monoclinic ThTiO4 in P21/c, No. 14
functional: r2SCAN
average volume per atom: 13 A^3/atom

TlCu(CN)2 in P21/c
functional: HSE06
average volume per atom: 22 A^3/atom

cubic Co3Sb2O6 in I-43m, No. 217
functional: r2SCAN+U
formation energy per atom: -1.3 eV per atom

orthorhombic K3Au5Tl in Imma, No. 74
functional: PBE
density: 8.75 g/cm³
energy above the convex hull of competing phases: 0 meV atom⁻¹
cohesive energy E_c: 2.50 eV per atom
DOS(E_F): 0.296 per eV per atom

tetragonal BaMnO2 in I-42d, No. 122
functional: r2SCAN+U
formation energy per atom: -2.4 eV per atom

monoclinic RbBSe3 in P21/c, No. 14
functional: r2SCAN+rVV10
average volume per atom: 26 A^3/atom
observed: volume 26.77 Å³/atom (diffraction)

rhombohedral MgTi2S4 in R3m, No. 160
functional: r2SCAN+rVV10
average volume per atom: 20 A^3/atom

Mn2FeOF5 in Pmn21
functional: r2SCAN+U
formation energy per atom: -2.7 eV per atom

orthorhombic Li3AuS2 in Ibam, No. 72
functional: r2SCAN
high-frequency dielectric constant ε_∞ (r2SCAN): 5.05

rhombohedral TlF in R-3c, No. 167
functional: optB86b-vdW
average volume per atom: 24 A^3/atom
observed: TlF (Pma2): volume 20.52 Å³/atom (diffraction)

rhombohedral Li4BeN2 in R-3m, No. 166
functional: PBE
average volume per atom: 9 A^3/atom

triclinic Ag3Co2F7 in P1, No. 1, start: HSE06
functional: G0W0 from HSE06
G₀W₀(HSE06) fundamental gap: 3.84 eV
spin-conserving E_g^dir (G0W0/HSE06): 3.90 eV
exchange splitting of the conduction band minimum from G0W0 on top of HSE06: 0.00 eV
valence band edge spin splitting (HSE06+G0W0): 0.06 eV

YIn in P4/mmm, no spin
functional: r2SCAN
rigidity modulus: 31 GPa
Young's modulus (Y): 79 GPa

trigonal LiMnRuBr6 in P312, No. 149, double counting: following, kelvin: 600
functional: PBEsol+DMFT at 600 K
magnetic-ion character at the poorer band edge in DMFT, set to 0 if gapless or if a wide band determines the gap: 79 %

CsInSn2Te6 in P1
functional: HSEsol
formation energy per atom: -0.5 eV per atom

monoclinic AgHg4O4Cl in C2/c, No. 15
functional: r2SCAN+rVV10
density: 9.68 g/cm³
cohesive energy E_c: 2.31 eV per atom

ilmenite-type NiMnO3 in R-3, No. 148
functional: r2SCAN
energy separation between spin-up and spin-down conduction band minima: 0.23 eV

rhombohedral CrCl3 in R-3
functional: r2SCAN+U
density: 2.78 g/cm³
energy above the convex hull of competing phases: -294 meV atom⁻¹
observed: CrCl3 (hexagonal): density 2.87 g/cm³ (298 K)

monoclinic Ba2PbWO6 in P21/c, No. 14
functional: r2SCAN
K_0: 111 GPa

rhombohedral KNi4F12 in R-3, No. 148
functional: r2SCAN+U
density: 4.03 g/cm³
energy above the convex hull of competing phases: 59 meV atom⁻¹

cubic LuRuRhSn in F-43m, No. 216
functional: r2SCAN
magnetization M: 0.0 μB per atom

orthorhombic Ni2GaOF5 in Pmn21, No. 31
functional: r2SCAN+U
formation energy per atom: -2.4 eV per atom

BaThBi2 in Fm-3m
functional: r2SCAN+rVV10
magnetization M: 0.0 μB per atom

orthorhombic Rb2CuP in Cmcm, No. 63, gap: HSE06, wavelength: 589, thickness: 500
functional: r2SCAN+rVV10 with independent particles and HSE06's gap, where absorption reaches 1 per μm
photon energy at α = 1 × 10⁴ cm⁻¹: 2.39 eV

tetragonal Cu2FeI4 in I-42m, No. 121, double counting: following, kelvin: 600
functional: PBEsol+DMFT at 600 K
share of the density of states projected onto magnetic ions at the poorer edge of that gap: 12 %

trigonal Lu2HgTe4 in P-3m1, No. 164
functional: HSE06
computed E_g (direct): 0.59 eV

monoclinic K2MnPdCl6 in P21/c, No. 14
functional: r2SCAN+U
average volume per atom: 24 A^3/atom

orthorhombic perovskite CuSeO3
functional: a test of r2SCAN's magnetic order (no splitting calculated)
average altermagnetic spin splitting (HSE06): 0.000 eV

enargite-type Cu3PS4
functional: DD-r2SCANH with spin-orbit coupling
bandgap difference (lowest direct − fundamental, DD-r2SCANH): 0.09 eV

trigonal Rb2Sr2Ir2O9 in P3, No. 143
functional: r2SCAN
average volume per atom: 16 A^3/atom

monoclinic KHCO3 in P21/c, No. 14
functional: PBE0
average volume per atom: 13 A^3/atom
observed: volume 12.80 Å³/atom (diffraction)

Ta3C2S2 in P-3m1, no spin
functional: PBE
average volume per atom: 17 A^3/atom